Simulation summary

AlGa2ScN4 (space group P-42m, no. 111), under 12 GPa
functional: SevenNet-0 (machine-learned potential)
average volume per atom: 11 Å3/atom

AlInPAs (space group R3m, no. 160), (0001) in-plane biaxial strain of -1.5%
functional: DFT (r2SCAN)
CBM effective mass: 0.32 m_0

GeSi5 (space group Imm2)
functional: PET-OMat-S (machine-learned potential)
B0: 83 GPa

Ru6NbTa5 (space group C2/m, no. 12)
functional: DFT (PBEsol)
heat of formation: -0.3 eV atom⁻¹

CrSbS3, sheet, +1.2% biaxial strain in its plane
functional: CHGNet 0.3.0 (machine-learned potential)
strain-induced change in total energy: 1.026 meV/atom
avg. in-plane σ2D (tension > 0): 0.497 N/m

baddeleyite-type TiO2 (space group P21/c)
functional: PW91+U
computed minimum direct band gap: 2.774 eV
experimental value: TiO2 (anatase, I41/amd): smallest direct gap = 3.98 eV (experiment quoted from earlier work)

BYNO (Ba2YNbO6) (space group P4/mmm, no. 123)
functional: SevenNet-l3i5 (machine-learned potential)
B0: 128 GPa

AsGa2AlN4 (space group P-4m2, no. 115), under 6 GPa
functional: DFT (PBEsol)
volume change: -3.441 %

AlGaCo (space group F-43m, no. 216)
functional: DFT (PBE)
average volume per atom: 15 Å3/atom

HfZrSrBaO6 (space group Pmmm, no. 47), under 2.5 GPa
functional: PBE0@PBE
computed Eg: 6.0 eV

MnFeSSe (space group R3m, no. 160), (10-10) in-plane biaxial strain of +1.2%
functional: DFT (PBEsol)
remark: doubtful
electronic density of states near the Fermi level (within about 0.2 eV): 0.481 states/eV per atom
spin polarization near EF: 50.74 %

CuCo2 (space group P-3m1, no. 164)
functional: MS2
electronic density of states near the Fermi level (within about 0.2 eV): 0.756 states/eV per atom
mean magnitude of the group velocity on the Fermi surface: 3.645 10⁵ m/s
spin polarization near EF: -57.23 %
largest on-site spin moment: 1.744 μ_B

GaAlN2 (space group P3m1)
functional: RPBE
mean clamped-ion dielectric constant: 5.140
orientationally averaged refractive index in the long-wavelength limit: 2.267
signed birefringence (nε − nω): 0.040
experimental value: Al0.5Ga0.5N (alloy, P63mc): electronic permittivity = 4.4 (film, in the basal plane, infrared ellipsometry)

InBN2 (space group P3m1, no. 156)
functional: r2SCAN+rVV10
average volume per atom: 10 Å3/atom

AlIn2As3 (space group Pm, no. 6)
functional: DFT (r2SCAN)
heat of formation: -0.5 eV atom⁻¹

TiSi3O8 (space group P3, no. 143)
functional: DFT (LDA)
heat of formation: -3.1 eV atom⁻¹